Zr3SbN (Cmcm) | DFT (r2SCAN) | formation energy -1.22 eV atom⁻¹
Zn2Si2As3P (C2) | hybrid DFT (HSE06) | theoretical Eg 1.76 eV
Sr2Pd3In (R-3m), v(Pd)^{0} center | DFT (r2SCAN) | change in net magnetic moment per vacancy 0.00 Bohr magnetons
NaLiAu2Ge2 (Imm2), (011) surface | RPBE (remark: on the LiGe side of (011), next to Ge and Li) | RPBE energy barrier for dissociative chemisorption of H2(g) 0.88 eV | DFT-RPBE transition state energy for dissociative chemisorption of H2 0.88 eV
Mg2RhCu3 (R-3m) | optB86b-vdW | volume per atom 14.6 Å^3/atom
MnPd72Si23 (P1) | DFT-PBEsol | density ρ 10.19 g/cm3 | energy above the convex hull of competing phases 8 meV per atom | electronic DOS g(EF) 0.22 per eV per atom
Sc6Sb5Te (C2/m) | r2SCAN+rVV10 (remark: 100% if the elements aren't told apart) | Wulff area fraction of the main facet family 67 %
Cs2K4Zn2O5 (P42/mnm) | hybrid DFT (HSE06) | theoretical minimum direct band gap 3.11 eV | bandgap calculated with spin–orbit coupling (SOC) 3.08 eV
TiV4W (F-43m) | DFT (r2SCAN) | formation energy -0.02 eV atom⁻¹
beta-BaZn2As2 | DFT (r2SCAN) | volume per atom 23.1 Å^3/atom; vs experiment: BaZn2As2 (Pnma): volume 23.19 Å³/atom (diffraction)
Sr6P3N (R-3) | the study of doping limits (r2SCAN, against HSE06's band edges) | n-type dopability limit below the conduction-band minimum (CBM) -0.79 eV | Fermi-level limit for hole doping, measured upward from the top of the valence band 0.82 eV
V16Se15I (Cm) | DFT (r2SCAN) | magnetic moment per atom 0.00 μB per atom
Cs8Hg7TiH8F48 (Cm), (010) surface | DFT (r2SCAN) (remark: perhaps lowered by a distortion) | surface energy γ 0.26 J m-2
Ru5ZnSi4 (R-3m) | DFT (r2SCAN) | bulk modulus B0 264 GPa
Ti3SnO8 (Immm) | DFT (r2SCAN) | magnetic moment per atom 0.00 μB per atom
MgGa2SiN4 (Pmn21), v(N)^{0} center | DFT (r2SCAN) | change in net magnetic moment per vacancy 1 Bohr magnetons
Ni(SCN)2 (C2/m), (001) surface | the study of adsorption in HSE06 (starting from r2SCAN+rVV10's structures) | CO adsorption energy (HSE06) 0.00 eV
Y7Sn3C2 (I4/mmm) | DFT (r2SCAN) | formation energy -0.82 eV atom⁻¹
Zr5AsS4 (Immm) | DFT (r2SCAN) | magnetic moment per atom 0.00 μB per atom
Sr3Si2As4 (C2/c) | G₀W₀@r2SCAN (with r2SCAN's spin-orbit coupling added) | theoretical spin-orbit-corrected G0W0 minimum direct gap 1.87 eV | theoretical G0W0+SOC direct–fundamental gap difference 0.00 eV
Pd4SnSb (Pnma) | DFT (r2SCAN) | volume per atom 17.2 Å^3/atom
TiSn2Se4 (Pbam) | r2SCAN+rVV10 | volume per atom 26.7 Å^3/atom
Ag3Cu3P2S8 (P1), Ni(i) center | the study of a defect in HSE06 (with r2SCAN's lattice and size correction) | HSE06 donor charge transition level below the conduction band minimum 1.97 eV | EA − E_VBM of the defect (HSE06) 2.38 eV | distance of the deepest charge transition level from the closer band edge, calculated with HSE06 0.47 eV
TlLaP2S6 (P21/c) | hybrid DFT (HSE06) | formation energy -0.96 eV atom⁻¹